DFT results

- La2ZnTiO6 (lanthanum zinc titanate) [R-3, rhombohedral], (0001) biaxial strain, ε = -1%: DFT-PBEsol lattice constant a 5.550 Å, lattice constant c 13.45 Å, density 6.762 g/cm³, mean distance to the nearest neighbour 2.036 Å, shortest distance from Zn to its first shell of neighbours 2.059 Å, longest distance from Zn to its first shell of neighbours 2.059 Å
- Li4MnCo3O8 [R-3m, rhombohedral], (0001) biaxial strain, ε = -1%: DFT-PBE lattice constant a 5.664 Å, lattice constant c 14.18 Å, density 4.898 g/cm³, mean distance to the nearest neighbour 1.978 Å, shortest distance from Co to its first shell of neighbours 1.937 Å, longest distance from Co to its first shell of neighbours 1.944 Å
- LiAgO [R3m, rhombohedral]: DFT-PBE lattice constant a 3.231 Å, lattice constant c 49.01 Å, density 5.884 g/cm³, mean distance to the nearest neighbour 2.109 Å, shortest distance from Ag to another atom 2.141 Å
- NiPt [R-3m, rhombohedral]: DFT-PBEsol lattice constant a 2.679 Å, lattice constant c 12.55 Å, density 16.20 g/cm³, mean distance to the nearest neighbour 2.602 Å, shortest distance from Ni to its first shell of neighbours 2.602 Å, longest distance from Ni to its first shell of neighbours 2.679 Å
- ZrNbCrN3 [Imm2]: DFT-PBEsol lattice constant a 3.074 Å, lattice constant b 4.397 Å, lattice constant c 9.183 Å, density 7.441 g/cm³, mean distance to the nearest neighbour 2.119 Å, shortest distance from Nb to its first shell of neighbours 2.133 Å
- Sb4S3Te3 [C2/m, monoclinic], external pressure of 3 GPa: PBE+D3(BJ) lattice constant a 19.55 Å, lattice constant b 4.006 Å, lattice constant c 6.764 Å, density 6.076 g/cm³, mean distance to the nearest neighbour 2.751 Å, shortest distance from Sb to its first shell of neighbours 2.593 Å
- Ta3As5 [Pmmm], at 12 GPa: DFT-r2SCAN lattice constant a 3.194 Å, lattice constant b 4.380 Å, lattice constant c 9.099 Å, density 11.97 g/cm³, mean distance to the nearest neighbour 2.672 Å, shortest distance from Ta to its first shell of neighbours 2.603 Å
- Pb2ZrTiO6 (lead zirconate titanate 50/50) [Amm2, orthorhombic]: DFT-PBEsol lattice constant a 4.016 Å, lattice constant b 7.999 Å, lattice constant c 8.391 Å, density 8.003 g/cm³, mean distance to the nearest neighbour 2.034 Å, shortest distance from Pb to another atom 2.441 Å
- GeBiSbTe4, 2D slab: DFT-PBE lattice constant a 4.332 Å, lattice constant b 7.525 Å, mean distance to the nearest neighbour 2.975 Å, height between the outermost atoms 11.01 Å
- BaSb2O6 [P-31m], -1.2% biaxial strain in the (11-20) plane: DFT-PBEsol lattice constant a 5.300 Å, lattice constant c 5.681 Å, density 5.669 g/cm³, mean distance to the nearest neighbour 2.077 Å, shortest distance from Ba to its first shell of neighbours 2.666 Å, longest distance from Ba to its first shell of neighbours 2.669 Å [experimental value: unstrained BaSb2O6 (P-31m): a = 5.304, c = 5.76 Å (294 K, diffraction)]
- Sr2HfRuO6 [P4/mmm, tetragonal], (110) biaxial strain, ε = -3%: DFT-PBE lattice constant a 5.686 Å, lattice constant c 3.935 Å, density 7.198 g/cm³, mean distance to the nearest neighbour 2.131 Å, shortest distance from Ru to its first shell of neighbours 1.932 Å, longest distance from Ru to its first shell of neighbours 2.026 Å
- Li2BaV2O7 [Cmcm]: PBE+U lattice constant a 17.64 Å, lattice constant b 5.466 Å, lattice constant c 5.468 Å
- Co3Cu [P4/mmm, tetragonal]: DFT-PBEsol lattice constant a 2.455 Å, lattice constant c 7.049 Å, density 9.396 g/cm³, mean distance to the nearest neighbour 2.436 Å
- HfWTi2O8 [Cm, monoclinic]: DFT-r2SCAN lattice constant a 12.22 Å, lattice constant b 3.934 Å, lattice constant c 6.652 Å, density 6.340 g/cm³, mean distance to the nearest neighbour 1.901 Å, β of the conventional cell 106.3 °
- Hf2Zr3O10 [R-3m, rhombohedral]: DFT-PBE lattice constant a 3.606 Å, lattice constant c 44.17 Å, density 7.918 g/cm³, mean distance to the nearest neighbour 2.200 Å, shortest distance from Hf to its first shell of neighbours 2.187 Å, longest distance from Hf to its first shell of neighbours 2.203 Å
- SiO2 (silicon(IV) oxide) [P6_222, hexagonal], uniaxial [0001] strain of +2%: DFT-r2SCAN lattice constant a 5.020 Å, lattice constant c 5.655 Å, density 2.425 g/cm³, mean distance to the nearest neighbour 1.611 Å, shortest distance from Si to its first shell of neighbours 1.611 Å, longest distance from Si to its first shell of neighbours 1.611 Å [experimental value: unstrained SiO2 (high quartz (hexagonal, called α in source), P6222): density = 2.533 g/cm³ (high-temperature form); unstrained SiO2 (β-quartz (high temperature), P6222): a = 4.999, c = 5.457 Å (high-temperature phase)]
- AlGaO3 [R-3, rhombohedral], (0001) biaxial strain, ε = +3%: DFT-PBEsol lattice constant a 5.033 Å, lattice constant c 13.02 Å, density 5.048 g/cm³, mean distance to the nearest neighbour 1.919 Å, shortest distance from Al to its first shell of neighbours 1.913 Å, longest distance from Al to its first shell of neighbours 1.987 Å
- Mg5ZnO6 [C2/m, monoclinic], (001) biaxial strain, ε = +2.4%: DFT-PBEsol lattice constant a 15.87 Å, lattice constant b 3.058 Å, lattice constant c 5.125 Å, density 4.035 g/cm³, mean distance to the nearest neighbour 2.076 Å, shortest distance from Mg to its first shell of neighbours 2.072 Å
- Ca2CuO2Br2, 2D slab: DFT-PBEsol lattice constant a 3.816 Å, mean distance to the nearest neighbour 2.370 Å, height between the outermost atoms 5.956 Å, shortest distance from Br to its first shell of neighbours 2.978 Å, longest distance from Br to its first shell of neighbours 3.056 Å
- SnO (tin(II) oxide) [Pmn2_1, orthorhombic]: PBE+D3(BJ) (remark: doubtful) lattice constant a 3.358 Å, lattice constant b 5.726 Å, lattice constant c 3.858 Å
- Sr2InFeSi2 [Pnma, orthorhombic]: DFT-PBE lattice constant a 8.379 Å, lattice constant b 4.183 Å, lattice constant c 16.62 Å
- Al3NSb2 [P3m1], -2.4% biaxial strain in the (0001) plane: DFT-PBE lattice constant a 3.879 Å, lattice constant c 10.23 Å, density 4.217 g/cm³, mean distance to the nearest neighbour 2.295 Å, shortest distance from N to its first shell of neighbours 1.873 Å, longest distance from N to its first shell of neighbours 1.873 Å
- NiWO4 (nickel tungsten oxide) [Cmmm, orthorhombic], FM state: rev-vdW-DF2 lattice constant a 6.387 Å, lattice constant b 6.689 Å, lattice constant c 2.965 Å, density 8.036 g/cm³, mean distance to the nearest neighbour 1.936 Å
- C36 TiCo2 [P6_3/mmc, hexagonal]: DFT-PBEsol lattice constant a 4.641 Å, lattice constant c 15.11 Å, density 7.813 g/cm³, mean distance to the nearest neighbour 2.436 Å, shortest distance from Ti to its first shell of neighbours 2.702 Å, longest distance from Ti to its first shell of neighbours 2.849 Å [experimental value: a = 4.724, c = 15.4 Å (MgNi2 type (C36), Co-rich side, X-ray diffraction)]
- ScTaPd6 [P4/mmm], +1.5% uniaxial strain along [001]: DFT-PBEsol lattice constant a 3.905 Å, lattice constant c 7.981 Å, density 11.80 g/cm³, mean distance to the nearest neighbour 2.753 Å, shortest distance from Sc to its first shell of neighbours 2.761 Å, longest distance from Sc to its first shell of neighbours 2.834 Å
- Pb2CuB2O6 [R-3m], at 12 GPa: DFT-PBE lattice constant a 5.171 Å, lattice constant c 15.46 Å, density 8.287 g/cm³, mean distance to the nearest neighbour 1.668 Å, mean distance from the Pb site to its 16 nearest neighbours 2.864 Å [experimental value: Pb2CuB2O6 (P21/c) at ambient pressure: density = 7.172 g/cm³ (X-ray density)]
- Cd6S3Se2Te [Cm], -0.8% uniaxial strain along [010]: DFT-PBEsol lattice constant a 22.24 Å, lattice constant b 4.231 Å, lattice constant c 6.961 Å, density 5.354 g/cm³, mean distance to the nearest neighbour 2.574 Å, shortest distance from Te to its first shell of neighbours 2.754 Å
- 2H-gallium monosulfide, (0001) biaxial strain, ε = -1%: PBE+D3(BJ) lattice constant a 3.570 Å, lattice constant c 15.54 Å, density 3.942 g/cm³, mean distance to the nearest neighbour 2.345 Å, shortest distance from Ga to its first shell of neighbours 2.345 Å, longest distance from Ga to its first shell of neighbours 2.454 Å [experimental value: unstrained GaS (P63/mmc): a = 3.59 Å, density = 3.86 g/cm³ (298 K)]
- CdZnSSe [Pmm2], +1.2% uniaxial strain along [010]: DFT-PBEsol lattice constant a 4.004 Å, lattice constant b 4.102 Å, lattice constant c 5.740 Å, density 5.087 g/cm³, mean distance to the nearest neighbour 2.423 Å, shortest distance from Zn to its first shell of neighbours 2.357 Å
- Co6InO8 [I4/mmm, tetragonal]: PBE+U lattice constant a 6.657 Å, lattice constant c 9.314 Å
- Tl2MnCoBr6 [P-3m1, trigonal], (0001) biaxial strain, ε = +0.75%: DFT-PBE lattice constant a 7.524 Å, lattice constant c 6.343 Å, density 5.350 g/cm³, mean distance to the nearest neighbour 2.780 Å, shortest distance from Tl to its first shell of neighbours 3.461 Å, longest distance from Tl to its first shell of neighbours 3.786 Å
- Sc3NSe3 [P-62m], +1.5% uniaxial strain along [11-20]: DFT-PBEsol lattice constant a 6.638 Å, lattice constant c 3.549 Å, density 4.682 g/cm³, mean distance to the nearest neighbour 2.315 Å, shortest distance from N to its first shell of neighbours 1.917 Å, longest distance from N to its first shell of neighbours 1.923 Å